| compound | symmetry | experiment | method | result |
|---|---|---|---|---|
| B32 LiGa | - | volume = 14.54 Å³/atom (diffraction) | BLYP | mean atomic volume 16.3 Å³/atom |
| tetragonal NbZr2CN2 | I4mm | - | MACE-MPA-0 (machine-learned potential) | elastic modulus C44 99.56 GPa; νH 0.282; longitudinal sound speed in the polycrystalline material 7.832 km/s; isotropic aggregate VS 4.317 km/s; θD^el 624.3 K |